First-principles data

| formula | space group | case | experiment | functional | remark | result |
|---|---|---|---|---|---|---|
| alpha-vanadium(V) oxide | Pmmn | - | volume = 12.80 Å³/atom (292 K, diffraction) | MS2 | - | volume per atom 12.8 Å^3/atom |
| B2 zirconium cobalt | Pm-3m | - | volume = 16.09 Å³/atom (diffraction) | r²SCAN+D4 | - | volume per atom 16.4 Å^3/atom |
| Pb4Ga4GeS12 | P-421c | - | band gap = 2.35 eV (optical spectrum) | r²SCAN+D4 | - | calculated smallest valence-to-conduction band separation at the same k-point 2.76 eV |
| W5B21 | P6_3/m | - | - | GGA-PBEsol | - | formation energy -0.25 eV atom⁻¹ |
| CrOCl (chromium(III) oxychloride) | Pmmn | - | - | r²SCAN+D3 | - | orientation-averaged shear modulus G 34.2 GPa; isotropic Young's modulus 83.0 GPa; effective isotropic Poisson ratio 0.212; c11 192 GPa; c12 34.8 GPa; c13 14.4 GPa |
| zinc-blende cuprous chloride | - | structure relaxed at the r²SCAN level | band gap = 3.4 eV (sphalerite, 4.2 K, direct) | DD-RSH-CAM with spin-orbit coupling | - | calculated Eg 4.15 eV |
| NaCl-type ytterbium monophosphide | - | - | C11 = 270.3 GPa (NaCl structure, single crystal, Brillouin scattering), C12 = 150.4 GPa (NaCl structure, single crystal, Brillouin scattering) | optB86b-vdW | - | orientation-averaged shear modulus G 41.9 GPa; isotropic Young's modulus 105 GPa; effective isotropic Poisson ratio 0.255; c11 183 GPa; c12 15.7 GPa; c13 15.7 GPa |
| ZrSnS3 | Pnma | - | - | revPBE+D3 | the highest of several in any direction | zone-center LO phonon frequency 343 cm⁻¹ |
| Na2CdGe2Se6 | Cc | - | volume = 27.11 Å³/atom (296 K, diffraction) | RPBE | it relaxed far from the starting structure | volume per atom 33.5 Å^3/atom |
| Cs2Hg3S4 | Ibam | - | volume = 29.19 Å³/atom (293 K, diffraction) | revPBE | - | volume per atom 34.0 Å^3/atom |
| CdI2-type magnesium iodide | - | - | formation enthalpy = -359.8 kJ/mol (298 K) | HSE06 | - | formation energy -1.21 eV atom⁻¹ |
| LaAl | Cmcm | - | - | r²SCANh | - | formation energy -0.50 eV atom⁻¹ |
| dolomite CaMg(CO3)2 | R-3 | - | bulk modulus = 94.9 GPa (dolomite, ordered, single crystal, ultrasonic) | SCAN, Reuss's bound, as under hydrostatic pressure | - | bulk modulus 98 GPa |
| CsYCdSe3 | Cmcm | - | optical gap = 2.54 eV (for light along the 11.1 Å axis, at an unstated temperature, by optical absorption, on a single crystal) | rVV10 | - | calculated Eg 1.85 eV |
| spinel ZnCr2S4 | Fd-3m | - | - | BLYP | the highest polar mode's | TO phonon frequency at Γ 335 cm⁻¹ |
| cubic spinel zinc gallate | - | - | Young's modulus = 227 GPa (polycrystal) | revPBE | - | orientation-averaged shear modulus G 74.9 GPa; isotropic Young's modulus 194 GPa; effective isotropic Poisson ratio 0.296; c11 220 GPa; c12 128 GPa; c13 128 GPa |